{"formula": "Li3AmSb2 (lithium americium antimonide)", "sg": "P-3m1, #164", "xc": "DFT (r2SCAN)", "phonon free energy at 50 K [meV per atom]": 34, "phonon free energy at 100 K [meV per atom]": 30, "phonon free energy at 200 K [meV per atom]": 10, "phonon free energy at 298 K [meV per atom]": -21, "phonon free energy at 600 K [meV per atom]": -156, "phonon free energy at 1000 K [meV per atom]": -393}
{"formula": "Tl5Nb2S4Br9", "sg": "Immm", "xc": "r2SCAN+rVV10 and r2SCAN", "frequency of the strongest IR mode [cm^-1]": 56, "IIR of the strongest band [km/mol]": 202, "summed IR intensity ΣI_IR [km/mol]": 1509, "highest LO frequency of the IR-active modes [cm^-1]": 579}
{"formula": "potassium orthotungstate (K2WO4)", "sg": "C2/m, #12", "experiment": "highest zone-centre phonon = 927 cm⁻¹ (powder, Raman spectroscopy)", "xc": "DFT (r2SCAN)", "remark": "without LO-TO splitting", "highest Γ-point phonon frequency [cm^-1]": 942}
{"formula": "selenious anhydride (SeO2)", "sg": "P212121, #19", "xc": "r2SCAN+rVV10 and r2SCAN", "frequency of the strongest IR mode [cm^-1]": 531, "IIR of the strongest band [km/mol]": 486, "summed IR intensity ΣI_IR [km/mol]": 2272, "highest LO frequency of the IR-active modes [cm^-1]": 975}
{"formula": "SrYAl3O7 (strontium yttrium aluminum oxide)", "sg": "Cmm2, #35", "xc": "DFT (r2SCAN)", "remark": "signs depend on the cell's orientation", "e15 component of the piezoelectric stress tensor [C/m2]": -0.48, "e24 component of the piezoelectric stress tensor [C/m2]": 0.69, "e31 component of the piezoelectric stress tensor [C/m2]": 0.15, "e32 component of the piezoelectric stress tensor [C/m2]": 0.27, "e33 component of the piezoelectric stress tensor [C/m2]": 0.34}
{"formula": "CeRhAs (cerium rhodium arsenide)", "sg": "Pnma, #62", "xc": "DFT (r2SCAN)", "root-mean-square displacement of Ce along one axis at 298 K [Å]": 0.091, "root-mean-square displacement of Rh along one axis at 298 K [Å]": 0.118, "root-mean-square displacement of As along one axis at 298 K [Å]": 0.103}
{"formula": "ZrGa2-type TiAl2", "xc": "DFT (r2SCAN)", "√⟨u_a²⟩ of Ti at 298 K [Å]": 0.065, "root-mean-square displacement of titanium atoms along b at 298 K [Å]": 0.062, "rms vibrational amplitude of titanium in the c direction at 298 K [Å]": 0.066, "√⟨u_a²⟩ of Al at 298 K [Å]": 0.071, "root-mean-square displacement of aluminum atoms along b at 298 K [Å]": 0.072, "rms vibrational amplitude of aluminum in the c direction at 298 K [Å]": 0.072}
{"formula": "RbAlSe2 (rubidium aluminum selenide)", "sg": "Fddd, #70", "xc": "r2SCAN+rVV10", "√⟨u_a²⟩ of Rb at 298 K [Å]": 0.191, "root-mean-square displacement of rubidium atoms along b at 298 K [Å]": 0.184, "rms vibrational amplitude of rubidium in the c direction at 298 K [Å]": 0.170, "√⟨u_a²⟩ of Al at 298 K [Å]": 0.110, "root-mean-square displacement of aluminum atoms along b at 298 K [Å]": 0.142, "rms vibrational amplitude of aluminum in the c direction at 298 K [Å]": 0.143}
{"formula": "lanthanum yttriate (LaYO3)", "sg": "P21/m, #11", "case": "T = 600 K", "xc": "DFT (r2SCAN)", "cubic-to-harmonic force ratio in percent at classical thermal displacements": 20, "Γ_4ph as a percentage of Γ_total for heat-carrying phonons": 10, "wave-like tunneling share of κL in percent": 12}
{"formula": "Mg4CdSe5 (magnesium cadmium selenide)", "sg": "P3m1, #156", "xc": "r2SCAN+rVV10 and r2SCAN", "frequency of the strongest IR mode [cm^-1]": 275, "IIR of the strongest band [km/mol]": 885, "summed IR intensity ΣI_IR [km/mol]": 2611, "highest LO frequency of the IR-active modes [cm^-1]": 338}
{"formula": "BiPdSbO6", "sg": "P-31c, #163", "xc": "DFT (r2SCAN)", "remark": "without LO-TO splitting", "highest Γ-point phonon frequency [cm^-1]": 661}
{"formula": "Ruddlesden-Popper Ba3Zr2S7", "sg": "I4/mmm, #139", "case": "p-type carriers", "xc": "r2SCAN + spin-orbit coupling", "remark": "The undoped crystal's own electrons and holes change the coefficient by 10 μV/K or more up to 10¹⁸ per cm³ at 600 K and up to 10¹⁹ at 900 K, and the second set's often at heavier doping and lower temperature too. Those values, of which some even have their sign reversed, hang on the gap, and on giving electrons and holes the same relaxation time. r2SCAN usually makes a gap too narrow. HSE06 gives these bands a gap of 1.24 eV", "Seebeck coefficient (1e+18 cm⁻³ doping, 900 K) [μV K⁻¹]": -264, "Seebeck coefficient (1e+19 cm⁻³ doping, 900 K) [μV K⁻¹]": 448, "Seebeck coefficient (1e+20 cm⁻³ doping, 900 K) [μV K⁻¹]": 376, "Seebeck coefficient (1e+21 cm⁻³ doping, 900 K) [μV K⁻¹]": 196}